| Crystal | Space group | Case | Method | Remark | Result | experimental value |
|---|---|---|---|---|---|---|
| TaVGe | P4/nmm | - | MACE-MPA-0 (machine-learned potential) | - | lowest optical-branch frequency at the BZ center (negative for an imaginary mode) 74.39 1/cm | - |
| Ca2RhPt3 | R-3m | - | optB88-vdW | - | near-Fermi-level density of states (DOS, window half-width ≈ 0.2 eV) 0.420 states/eV per atom | - |
| tetragonal WPd<sub>4</sub> | I4/mmm | - | r²SCAN | doubtful | near-Fermi-level density of states (DOS, window half-width ≈ 0.2 eV) 0.899 states/eV per atom | - |
| hexagonal SiO<sub>2</sub> | P6<sub>3</sub>22 | - | r²SCAN | - | unit-cell parameter a 5.036 Å; lattice parameter c 8.565 Å; D<sub>calc</sub> 2.121 g/cm3; mean nearest-neighbour distance 1.606 Å | a = 5.01 Å (β-tridymite (intermediate)); SiO2 (hexagonal): density = 2650 kg/m³ (298 K) |
| tetragonal NiCuIn<sub>4</sub> | P4/mmm | - | rMS-RPBEl | - | formation energy per atom -0.10 eV atom⁻¹ | - |
| rhombohedral Pb<sub>2</sub>CdSnSe<sub>4</sub> | R3m | - | HSE06 | - | average volume per atom 27.2 Å³ per atom | - |
| Zr3NiN | Cmcm | - | PBEsol | - | average volume per atom 15.7 Å³ per atom | - |
| monoclinic SrIrZn<sub>2</sub> | Cm | - | BEEF-vdW | - | calculated VBM–CBM gap 0.00 eV | - |
| trigonal SrHgAsH | P3m1 | - | QSGW | - | calculated VBM–CBM gap 1.13 eV | - |
| orthorhombic B<sub>3</sub>N<sub>2</sub>As | C222 | - | PET-MAD-S 1.6 (machine-learned potential) | without LO-TO splitting | highest phonon wavenumber at q = 0 (without LO–TO splitting) 1055 1/cm | - |
| monoclinic Al<sub>4</sub>GeO<sub>8</sub> | C2/m | - | LDA | - | calculated VBM–CBM gap 3.96 eV | - |
| monoclinic Zn<sub>6</sub>Te<sub>5</sub>S | Cm | -1% biaxial strain in the (001) plane | r2SCAN+D3(BJ) | - | lowest optical-branch frequency at the BZ center (negative for an imaginary mode) 35.56 1/cm | - |
| monoclinic ordered Al<sub>0.75</sub>In<sub>0.25</sub>As<sub>0.25</sub>Sb<sub>0.75</sub> | Cm | - | HSE06 | - | calculated VBM–CBM gap 1.47 eV | - |
| tetragonal YScV<sub>2</sub>O<sub>8</sub> | I-4 | - | r2SCAN+D3(BJ)-ATM | - | average volume per atom 11.0 Å³ per atom | - |
| tetragonal ZrPt<sub>5</sub>As | P4/mmm | - | AM05 | doubtful: it includes the strain energy of another functional's geometry | formation energy per atom -0.69 eV atom⁻¹ | - |
| cubic HfAuCuZn | F-43m | - | HSE06 | - | incompressibility 139 GPa | - |
| BaZrSiO5 | C2/c | - | N12-SX | - | calculated VBM–CBM gap 6.02 eV | - |
| trigonal La<sub>2</sub>Se<sub>3</sub> | P-3m1 | - | DSH | - | calculated VBM–CBM gap 2.88 eV | La2Se3 (I-43d): band gap = 2.3 eV |
| kesterite-type Cu<sub>2</sub>ZnSnSe<sub>4</sub> | - | -3% uniaxial strain along [001] | PBEsol | without LO-TO splitting | highest phonon wavenumber at q = 0 (without LO–TO splitting) 222 1/cm | unstrained Cu2ZnSnSe4 (I-4): highest zone-centre phonon = 236 cm⁻¹ (powder, Raman) |
| Zn2GeSiN4 | I-4 | - | LDA | doubtful | direction-averaged hole mass m<sub>h</sub> (harmonic mean) 1.249 m_0 | - |
| BaPdZn3 | I4mm | - | PBEsol | - | formation energy per atom -0.32 eV atom⁻¹ | - |
| rhombohedral ordered Zn<sub>0.5</sub>Mg<sub>0.5</sub> | R-3m | - | HSE06 | without LO-TO splitting | highest phonon wavenumber at q = 0 (without LO–TO splitting) 243 1/cm | - |
| tetragonal ordered In<sub>0.5</sub>Ga<sub>0.5</sub>P<sub>0.75</sub>As<sub>0.25</sub> | P-4m2 | - | r²SCAN | - | unit-cell parameter a 4.038 Å; lattice parameter c 11.54 Å; D<sub>calc</sub> 4.741 g/cm3; mean nearest-neighbour distance 2.459 Å | - |
| K2SrSnS4 | I-42m | -4.5% biaxial strain in the (001) plane | r²SCAN | without LO-TO splitting | highest phonon wavenumber at q = 0 (without LO–TO splitting) 337 1/cm | - |
| monoclinic ZrSn<sub>2</sub>Se<sub>6</sub> | C2/m | - | vdW-DF2 | - | average volume per atom 29.6 Å³ per atom | - |
| triclinic ordered AgAl<sub>0.5</sub>Ga<sub>0.5</sub>STe | P1 | - | PBEsol | - | incompressibility 59 GPa | - |
| Fe2CoGa | F-43m | - | SevenNet-l3i5 (machine-learned potential) | - | average volume per atom 11.6 Å³ per atom | Fe2CoGa (Fm-3m): volume = 11.99 Å³/atom (diffraction) |
| monoclinic Rb<sub>2</sub>NaRhI<sub>4</sub>Br<sub>2</sub> | C2/m | at 4 GPa | PBEsol | doubtful | direction-averaged optical dielectric constant 5.895; directionally averaged long-wavelength refractive index 2.428 | - |
| CuBC4N4 | P-43m | -1.6% biaxial strain in the (001) plane | r²SCAN | - | D<sub>calc</sub> 1.906 g/cm3; mean nearest-neighbour distance 1.272 Å; minimum distance from C to its nearest neighbors 1.152 Å; distance from C to its farthest first-shell neighbor 1.152 Å; lattice strain Δd/d<sub>0</sub> of the (001) planes 2.766 % | unstrained CuBC4N4 (P-43m): density = 1.94 g/cm³ (experimental density, not X-ray) |
| tetragonal YAlN<sub>2</sub> | I-42d | - | r²SCAN | - | D<sub>calc</sub> 4.690 g/cm3; mean nearest-neighbour distance 2.007 Å; unit-cell parameter a 5.372 Å; lattice parameter c 7.060 Å; mean bond length between the Al site and its 4 nearest neighbours 1.905 Å | - |
| monoclinic InB<sub>3</sub>N<sub>4</sub> | Cm | +1% biaxial strain in the (001) plane | HSE06 | - | calculated direct gap E<sub>g</sub>,dir 2.029 eV | - |
| hexagonal Sc<sub>3</sub>RuGa<sub>2</sub>Al<sub>3</sub> | P-62m | - | PBEsol+DMFT | - | maximum PM-phase persistent d-shell moment 0.050 μ_B; maximum instantaneous local moment of a d shell 1.421 μ_B; quasi-particle mass in units of the bare band mass 1.029 | - |